{"compound": "WReO6", "space_group": "P4/mmm", "method": "PET-OMat-S (machine-learned potential)", "average volume per atom [Å³ per atom]": 14.0}
{"compound": "rock-salt LaSb", "space_group": "Fm-3m", "method": "DFT-r2SCAN", "average volume per atom [Å³ per atom]": 35.3, "experimental value": "volume 34.35 Å³/atom (diffraction)"}